Calculated properties

Formula, Symmetry, System, Functional, Remark, Result, measured
AlNbO3 (aluminum niobium oxide), "P2_1, No. 4", -, r2SCAN, -, V/N 11 Å³/atom, -
Ra3Ti2O7 (radium titanium oxide), "I4/mmm, No. 139", nonmagnetic calculation, r2SCAN, -, V/N 15 Å³/atom, -
Ga2O3, R-3m, -, DD-r²SCANH with spin-orbit coupling, -, E_g^dir − E_g (DD-r2SCANH) 0.31 eV, -
anti-Ruddlesden-Popper Sr4Sb2O, I4/mmm, interstitial H, "the study of a defect (r²SCAN, against HSE06's band edges)", -, ΔH_f of the defect at E_F = E_VBM + E_g/2 in its most favorable growth limit 1.22 eV, -
Nb16Co16AlGe12Si3, I-43m, -, r2SCAN, -, incompressibility 195 GPa, -
CN4Ta5, "R-3m, No. 166", -, r2SCAN, -, V/N 11 Å³/atom, -
Y2RuSi, Amm2, -, r2SCAN, -, formation energy from the elements -0.7 eV per atom, -
In7AlAs8 (indium aluminum arsenide), "C2, No. 5", -, HSE06, -, calculated VBM–CBM gap 0.7 eV, -
Sr3YbO4, Pm-3m, (100) surface, r2SCAN, -, γ_surf 0.6 J m-2, -
TlGeCl3, Pc, -, HSE06, -, calculated minimum vertical gap between the valence and conduction bands 3.83 eV, -
AlBrS, "Pmmn, No. 59", Al-site Be (Be_Al), "r²SCAN+rVV10, against HSE06's band edges", -, acceptor ionization energy 1.01 eV; depth of the defect's deepest level from the nearer band edge 1.01 eV, -
CdIn2O4 (cadmium indium oxide), "Pnma, No. 62", -, LDA, -, incompressibility 163 GPa, -
Fe3P2SiZr3, "P-62m, No. 189", -, r2SCAN, -, incompressibility 162 GPa, -
Ba-Zr-Ru-Bi compound BaZr4Ru2Bi2, "P4/mmm, No. 123", -, r2SCAN, -, incompressibility 68 GPa, -
Sr-Rh compound Sr2Rh3, "Cmce, No. 64", -, r2SCAN, the magnetic order is undecided, "largest local moment 0.16 μB; saturation magnetisation μ_0M_s 0.03 T; magnitude of the spin polarisation P at the Fermi energy 20 %; lowest energy among non-FM spin configurations, referenced to FM 0.0 meV per magnetic atom", -
L12 ScPt3, Pm-3m, -, the RPA on formation and cohesion (on r²SCAN's orbitals), -, RPA energy of formation ΔE_f -1.09 eV per atom; E_coh (RPA) 6.26 eV per atom, formation enthalpy -380 kJ/mol
Hf2N2Po, "C2/c, No. 15", -, HSE06, -, calculated minimum vertical gap between the valence and conduction bands 1.49 eV; calculated band-gap energy (incl. SOC) 1.05 eV; crystal density 10.35 g/cm^3; signed distance to the hull of all other phases (positive above) 4 meV per atom, -
Ga3RhO6 (gallium rhodium oxide), "R-3, No. 148", (0001) face, r2SCAN, -, adsorption energy E_ads of NH3 on a surface metal or metalloid cation -0.95 eV, -
CrB-type CoTh, -, -, r²SCAN+rVV10, -, net spin moment 0.0 μB per atom, -
TiTa4C5, R-3m, -, r2SCAN, -, incompressibility 322 GPa, -
PtSn3O8 (platinum tin oxide), "Pmn2_1, No. 31", -, r²SCAN+rVV10, -, formation energy from the elements -1.6 eV per atom, -
Ti-Ta-Co-Ga compound TiTaCo3Ga, "P3m1, No. 156", -, r2SCAN, -, incompressibility 197 GPa, -
Na2Ca6Mn8Si15H3O42(BO3), P1, -, r²SCAN+U, -, incompressibility 92 GPa, -
Ni15Zn12Al2As2, C2/m, -, r2SCAN, -, net spin moment 0.0 μB per atom, -